| formula | symmetry | system | observed | theory | remark | volume [Å³/atom] |
|---|---|---|---|---|---|---|
| Cs2TlAlCl6 | Fm-3m | - | - | PET-OMAD-S+D3(BJ) (machine-learned potential) | - | 28.9 |
| BeHg3SeTe3 | Amm2 | at p = 2 GPa | - | PET-OMat-S (machine-learned potential) | - | 30.0 |
| ordered Ta0.25Nb0.75Fe2 | R3m | spin-polarized, FM | - | rVV10 | doubtful | 13.3 |
| CuAl2-type iron digermanide | - | - | - | r²SCAN | - | 14.3 |
| NaCl-type tin(II) sulfide | - | at p = 3 GPa | SnS (Fm-3m) at ambient pressure: volume 24.39 Å³/atom (diffraction) | r²SCAN | - | 23.4 |
| Sn4SiGe3 | R3m | -0.75% uniaxial strain along [0001] | - | MACE-MPA-0 (machine-learned potential) | - | 28.5 |
| Ga2AlTe4 | C2 | - | - | GGA-PBEsol | doubtful: the cells may differ in a second way, such as a distortion that only some of them made, so their differences needn't come from the stated change | 30.3 |
| W2Ir3Co3 | P-6m2 | - | - | r²SCAN | - | 13.3 |
| CoAu2Ni2 | I4mm | - | - | GGA-PBEsol | - | 13.1 |
| SiC (silicon carbide) | P-4m2 | (001) in-plane biaxial strain of -1% | unstrained SiC (R3m): volume 10.33 Å³/atom (diffraction) | r²SCAN | - | 10.4 |
| Ba4Zr3O10 | I4/mmm | at p = 8 GPa | - | GGA-PBEsol | - | 14.7 |
| La3RuIn | Fmmm | - | - | PET-OMat-S (machine-learned potential) | - | 29.0 |
| RbAgSiH6 | P312 | - | - | rMS-RPBEl | - | 15.0 |
| CaLaAuZn | F-43m | - | - | GGA-PBEsol | - | 24.4 |
| PuSi3 | Pm-3m | - | - | HISS | not the ground state | 16.7 |
| CrRu2Rh6 | C2/m | (001) in-plane biaxial strain of +1.2% | - | HSE | - | 13.4 |